Computed values

Within rVV10, Bi2S2Te in Cm is found to have a unit-cell parameter a of 7.292 angstrom, a cell parameter along the b axis of 4.211 angstrom, a lattice parameter c of 9.931 angstrom, a D_calc of 6.846 g/cm³, an average nearest-neighbor distance ⟨dNN⟩ of 2.946 angstrom and a mean interatomic distance between bismuth and its 6 nearest neighbouring atoms of 2.987 angstrom.
Within r2SCAN meta-GGA, hexagonal CaAuAs in P-6m2 (uniaxially strained by +4.5% along [1-100]) is found to have a unit-cell parameter a of 4.481 angstrom, a lattice parameter c of 4.137 angstrom, a D_calc of 7.475 g/cm³, an average nearest-neighbor distance ⟨dNN⟩ of 2.754 angstrom, a minimum first-shell coordination distance d_min of Au of 2.531 angstrom and a longest Au bond length in the first coordination shell of 2.551 angstrom.
YMoN3 in Ama2 (-0.75% biaxial strain in the (010) plane) was studied in r2SCAN meta-GGA, where its unit-cell parameter a equals 3.713 angstrom, its cell parameter along the b axis equals 14.56 angstrom, its lattice parameter c equals 5.365 angstrom, its D_calc equals 5.196 g/cm³, its average nearest-neighbor distance ⟨dNN⟩ equals 1.940 angstrom and its minimum first-shell coordination distance d_min of N equals 1.774 angstrom.
monoclinic SbSeCl in C2/m ((100) biaxial strain, ε = +2%) was studied in HSE06+D3, where its unit-cell parameter a equals 12.70 angstrom, its cell parameter along the b axis equals 4.021 angstrom, its lattice parameter c equals 8.784 angstrom, its D_calc equals 4.518 g/cm³, its average nearest-neighbor distance ⟨dNN⟩ equals 2.662 angstrom and its minimum first-shell coordination distance d_min of Se equals 2.595 angstrom.
trigonal Al3NPAs in P3m1 (at 16 GPa) was studied in r2SCAN meta-GGA, where its unit-cell parameter a equals 3.490 angstrom, its lattice parameter c equals 8.809 angstrom, its D_calc equals 3.589 g/cm³, its average nearest-neighbor distance ⟨dNN⟩ equals 2.073 angstrom, its minimum first-shell coordination distance d_min of P equals 2.210 angstrom and its longest P bond length in the first coordination shell equals 2.256 angstrom.
Within HSE06 hybrid DFT, triclinic InFeF6 in P-1 (uniaxially strained by -0.5% along [11-20]) (remark: doubtful: two programs disagree under PBEsol) is found to have a unit-cell parameter a of 5.443 angstrom and a cell parameter along the b axis of 5.455 angstrom.
Within rVV10, orthorhombic Mg2SnZnO4 in Pmm2 is found to have a unit-cell parameter a of 4.174 angstrom, a cell parameter along the b axis of 6.971 angstrom, a lattice parameter c of 3.420 angstrom, a D_calc of 4.951 g/cm³ and an average nearest-neighbor distance ⟨dNN⟩ of 2.095 angstrom.
Within r2SCAN meta-GGA, tetragonal BaNiPF in P4/nmm ((001) biaxial strain, ε = -0.8%) is found to have a unit-cell parameter a of 4.033 angstrom, a lattice parameter c of 9.136 angstrom, a D_calc of 5.497 g/cm³, an average nearest-neighbor distance ⟨dNN⟩ of 2.429 angstrom, a minimum first-shell coordination distance d_min of P of 2.253 angstrom and a longest P bond length in the first coordination shell of 2.253 angstrom.
tetragonal CrFe2Pd2 in I4/mmm (at 3 GPa) was studied in r2SCAN meta-GGA (remark: doubtful), where its unit-cell parameter a equals 2.695 angstrom, its lattice parameter c equals 18.49 angstrom, its D_calc equals 9.313 g/cm³, its average nearest-neighbor distance ⟨dNN⟩ equals 2.615 angstrom, its minimum first-shell coordination distance d_min of Cr equals 2.608 angstrom and its longest Cr bond length in the first coordination shell equals 2.695 angstrom.
Within r2SCAN meta-GGA, InGa2BAs4 in R3m (-1.6% biaxial strain in the (0001) plane) is found to have a unit-cell parameter a of 3.877 angstrom, a lattice parameter c of 39.35 angstrom, a D_calc of 5.492 g/cm³, an average nearest-neighbor distance ⟨dNN⟩ of 2.324 angstrom, a minimum first-shell coordination distance d_min of In of 2.526 angstrom and a longest In bond length in the first coordination shell of 2.606 angstrom.
Within r2SCAN meta-GGA, trigonal CoNi2Al3 in P-3m1 is found to have a unit-cell parameter a of 4.033 angstrom, a lattice parameter c of 4.942 angstrom, a D_calc of 6.136 g/cm³ and an average nearest-neighbor distance ⟨dNN⟩ of 2.450 angstrom.
Within r2SCAN+D3(BJ), monoclinic HfS3 in P21/m is found to have a unit-cell parameter a of 5.087 angstrom, a cell parameter along the b axis of 3.584 angstrom, a lattice parameter c of 8.950 angstrom, a D_calc of 5.635 g/cm³, an average nearest-neighbor distance ⟨dNN⟩ of 2.321 angstrom and a lattice angle β of the conventional cell of 97.34 °. As measured, it has a = 5.114, b = 3.608, c = 8.974 Å (monoclinic ZrSe3-type, powder XRD, on the paper's own axes) and a density of 5.7 g/cm³.